Calculated properties

Crystal  Space group  Method  Remark  Pugh's ductility index (B/G)  Longitudinal wave velocity [km s⁻¹]  Transverse sound velocity [km s⁻¹]  Average acoustic velocity [km s⁻¹]  Θ_D [K]  Minimum phonon thermal conductivity [W/(m K)]  measured
BiInY2  Cmcm  r2SCAN+rVV10  metallic, and in good metals electrons carry most of the heat  1.74  3.89  2.22  2.46  237  0.48  -
ZnCoSr2N  P4/mmm  r2SCAN meta-GGA  metallic, and in good metals electrons carry most of the heat  1.75  4.58  2.61  2.90  312  0.71  -
SnPt6Y  P4/mmm  r2SCAN meta-GGA  metallic, and in good metals electrons carry most of the heat  3.03  4.13  1.98  2.22  259  0.69  -
TaHfSr2O6  Fm-3m  r2SCAN meta-GGA  metallic, and in good metals electrons carry most of the heat  2.06  6.30  3.42  3.82  477  1.3  -
BaTb2ZnO5  Pnma  r2SCAN meta-GGA  -  2.07  5.38  2.91  3.25  402  1.1  -
Sr4In3Sn  Pmm2  r2SCAN meta-GGA  metallic, and in good metals electrons carry most of the heat  1.46  3.54  2.12  2.34  212  0.40  -
Tl2PtCl6 (thallium chloroplatinate)  Fm-3m  r2SCAN+rVV10  -  2.07  2.62  1.42  1.58  161  0.35  -
CuRhSr2  R3m  r2SCAN+rVV10  metallic, and in good metals electrons carry most of the heat  2.38  3.12  1.62  1.81  173  0.36  -
AuTi3O  Cmcm  r2SCAN meta-GGA  metallic, and in good metals electrons carry most of the heat  2.21  5.80  3.08  3.44  425  1.1  -
ZnAg2Sc  Fm-3m  r2SCAN meta-GGA  metallic, and in good metals electrons carry most of the heat  4.34  4.06  1.71  1.93  222  0.62  -
RuPrSi  P4/nmm  r2SCAN meta-GGA  metallic, and in good metals electrons carry most of the heat  1.63  4.49  2.61  2.89  312  0.71  -
SnIn5Mg6  Immm  r2SCAN meta-GGA  metallic, and in good metals electrons carry most of the heat  2.54  3.76  1.91  2.14  225  0.52  -
Ca2Rh3PtSn4  P-4m2  r2SCAN meta-GGA  metallic, and in good metals electrons carry most of the heat  4.72  4.04  1.64  1.86  199  0.53  -
Pd4AgBi  C2/m  r2SCAN meta-GGA  metallic, and in good metals electrons carry most of the heat  4.22  3.89  1.65  1.87  217  0.61  -
VAuS2  R-3m  r2SCAN meta-GGA  -  2.47  4.14  2.12  2.38  266  0.66  -
Ca3Mn2Ir2O12  P1  r2SCAN+U  metallic, and in good metals electrons carry most of the heat  1.85  6.19  3.47  3.86  513  1.5  -
Rh4Mg7Ca3  C2/m  r2SCAN meta-GGA  metallic, and in good metals electrons carry most of the heat  2.34  4.85  2.53  2.83  306  0.73  -
WTaSi  Pnma  r2SCAN meta-GGA  metallic, and in good metals electrons carry most of the heat  2.25  5.34  2.82  3.16  378  0.99  -
HfZnMgO4  Imma  r2SCAN meta-GGA  -  2.04  6.17  3.36  3.75  493  1.4  -
Zr2HfScP4  P2/m  r2SCAN meta-GGA  metallic, and in good metals electrons carry most of the heat  1.65  6.36  3.68  4.09  462  1.1  -
Ti2S3  C2/m  r2SCAN meta-GGA  -  1.38  6.78  4.11  4.54  521  1.2  -
HfZrTiNi4As4  Pm  r2SCAN meta-GGA  metallic, and in good metals electrons carry most of the heat  2.00  5.44  2.98  3.32  397  1.0  -
WTmO4Br  P-1  r2SCAN meta-GGA  -  2.28  3.86  2.03  2.27  261  0.66  -
Rb2Zn(H2P2O7)2·2H2O  P-1  r2SCAN meta-GGA  -  1.90  3.80  2.11  2.35  306  0.85  -
AlCuNi  Cmcm  r2SCAN meta-GGA  metallic, and in good metals electrons carry most of the heat  2.62  6.02  3.03  3.40  446  1.3  -
CuCrS2 (copper chromium disulfide)  R3m  r2SCAN meta-GGA  -  2.13  6.00  3.22  3.60  422  1.1  Debye temperature 261 K (polycrystal, from elastic constants, from pulse-echo speeds of sound at room temperature)
PtIr3Sc2Si4  P-4m2  r2SCAN meta-GGA  metallic, and in good metals electrons carry most of the heat  3.12  5.24  2.49  2.80  331  0.90  -
Ir3RuY4  I4/mmm  r2SCAN meta-GGA  metallic, and in good metals electrons carry most of the heat  2.64  4.34  2.18  2.44  269  0.66  -
Y2Ba3O5F2  I4/mmm  r2SCAN meta-GGA  -  2.44  5.13  2.64  2.96  336  0.84  -
Ba2Pd5Ga4  Fmmm  r2SCAN meta-GGA  metallic, and in good metals electrons carry most of the heat  2.79  3.83  1.88  2.12  229  0.56  -
Ba4Rh2In3  C2/m  r2SCAN meta-GGA  metallic, and in good metals electrons carry most of the heat  2.31  2.75  1.44  1.61  149  0.30  -
Bi2MoZr6  P-62m  r2SCAN meta-GGA  metallic, and in good metals electrons carry most of the heat  2.41  4.38  2.26  2.53  266  0.62  -